Simulation summary

According to r²SCAN, the monoclinic AlSc2N3 (0 0 1) surface [C2/m, #12] (film thickness 17.7 Å) has an ionisation energy of 3.66 eV.

According to WC, the zinc-blende GaAs (1 1 0) surface (film thickness 12.1 Å) has an ionisation energy of 4.92 eV. Measurements on it find an ionisation energy of 5.47 eV ((110) face).